compound, space group, case, experimental value, theory, result
CdTeMoO6, -, "sheet, +3% uniaxial strain in its plane, at right angles to a shortest lattice vector", -, PBE0@PBE, electron affinity 3.95 eV
ZrGe2SiO8, Cmm2, -, -, rigid-ion Morse (force field), shear modulus (Hill average) 141.8 GPa; Young's modulus (Hill average) 364.5 GPa
Pd4PtRuSi3, No. 6, -, -, GGA-PBEsol, energy of formation -0.62 eV/atom
Hf2Ta3V2C7, R3m, +1.2% biaxial strain in the (0001) plane, -, GGA-PBEsol, lattice constant a 3.166 Å; lattice constant c 52.44 Å; density 11.88 g/cm³; mean distance to the nearest neighbour 2.193 Å; shortest distance from Hf to its first shell of neighbours 2.244 Å; longest distance from Hf to its first shell of neighbours 2.302 Å
GeIn2O7Si, No. 8, +1.6% uniaxial strain along [001], -, GGA-PBEsol, "energy relative to the unstrained cell 1.170 meV/atom; uniaxial stress, positive in tension 2.150 GPa"
D022 Al3V, -, -, "a = 3.78, c = 8.321 Å (diffraction)", GGA-PBEsol, density 3.797 g/cm³; mean distance to the nearest neighbour 2.644 Å; lattice constant a 3.739 Å; lattice constant c 8.249 Å; mean distance from the Al site to its 12 nearest neighbours 2.737 Å
AlAsGaIn2P3, No. 38, -, -, GGA-PBEsol, volume 23.3 Å³/atom
As6Re4S3, No. 160, -, -, MACE-MPA-0 (machine-learned potential), volume 19.4 Å³/atom